DFT results

In2Al3BN6 [P3m1, #156], constrained to the Ga2Al3BN6 lattice / revPBE / computed minimum direct band gap: 0.344 eV
Ag2H2OSe [Pm, #6], shear strain of +4.5% between the [010] and [100] directions / HSE06+D3(BJ) (remark: doubtful: the step to a band edge, which was taken from another method's bands, may not hold here) / computed minimum direct band gap: 0.716 eV
In3Ga2AlP6 [C2] / DFT (PBEsol) / computed minimum direct band gap: 1.170 eV
AlB7Sb8 [Pmm2, #25] / r2SCAN+D4 / computed minimum direct band gap: 0.305 eV
InGaS2 [R3m] / GW (G₀W₀@PBEsol) / computed minimum direct band gap: 1.828 eV
GaAlPSb [Pmm2], +2% biaxial strain in the (010) plane / PBE0 (remark: doubtful: the step to a band edge, which was taken from another method's bands, may not hold here) / computed minimum direct band gap: 1.507 eV
orthorhombic barium titanium oxide, biaxially strained by +3.6% in the (001) plane / DFT-LDA / computed minimum direct band gap: 2.301 eV; vs experiment: unstrained BaTiO3 (tetragonal, P4mm): smallest direct gap 3.13 eV (single crystal, 298 K, from k^2 extrapolation, optical absorption edge)
AlCu2InO4 [P-3m1, #164] / r2SCAN+D3(BJ) / computed minimum direct band gap: 1.859 eV
ordered Sn0.25Ge0.125Si0.625 [R3m, #160], biaxially strained by +2% in the (100) plane / PBE0 / computed minimum direct band gap: 0.843 eV
GeBi2Se2Te2, isolated sheet / hybrid DFT (HSE06) / computed minimum direct band gap: 1.315 eV
In2SeS, sheet / PBE0@PBE / computed minimum direct band gap: 3.505 eV
MgZn5O6 [P3m1], +1% uniaxial strain along [1-100] / HSE06@PBE / computed minimum direct band gap: 2.791 eV
ferroelectric sodium nitrite, +1% axial strain in the [010] direction / HSE06@PBE / computed minimum direct band gap: 4.590 eV; vs experiment: unstrained NaNO2 (Imm2): optical gap 3.14 eV (single crystal, 298 K, approximate, optical absorption edge)
boron nitride (BN) [P-6m2, #187], +3% biaxial strain parallel to (0001), zero out-of-plane strain / r2SCAN+rVV10 / computed minimum direct band gap: 4.823 eV; vs experiment: BN (hexagonal (layered), P63/mmc): smallest direct gap 6.42 eV (film, 300 K, photocurrent excitation spectroscopy)
γ-tungstic oxide, biaxially strained by +1.6% in the (001) plane / HSE06@PBE / computed minimum direct band gap: 2.835 eV; vs experiment: unstrained WO3 (P21/c): smallest direct gap 3.5 eV (direct optical gap, photoelectrochemical)
InGaAlN3 [P3m1, #156] / GW (G₀W₀@PBE) / computed minimum direct band gap: 2.591 eV
layered perovskite Na2La2Ti3O10, pressure: 4 GPa / WC / computed minimum direct band gap: 2.202 eV; vs experiment: Na2La2Ti3O10 (I4/mmm) at ambient pressure: band gap 3.5 eV (powder)
Au4N3Br2Cl [C2, #5] / MS2 (remark: doubtful: the gap is so narrow that the bands may be crossed or inverted) / computed minimum direct band gap: 0.438 eV
GeSi5N8 [Pm], +3% biaxial strain in the (001) plane / HSE06@PBE / computed minimum direct band gap: 5.356 eV
GaBNAs [P-6m2], -1% uniaxial strain along [11-20] / HSE06@PBE / computed minimum direct band gap: 1.204 eV
Mg2ZnO3 [P-3m1, #164], biaxially strained by +1% in the (0001) plane / HSE03 / computed minimum direct band gap: 4.675 eV
NaHZnSiO4 [P212121, #19], biaxially strained by +2.25% in the (100) plane / HSE06@PBE / computed minimum direct band gap: 5.370 eV
Ge4SSe2Te [Pm, #6], +4.5% axial strain in the [001] direction / DFT (PBEsol) / computed minimum direct band gap: 0.555 eV
ordered GaP0.5Sb0.5 [P-4m2, #115], +3% biaxial strain parallel to (001), zero out-of-plane strain / HSEsol / computed minimum direct band gap: 0.636 eV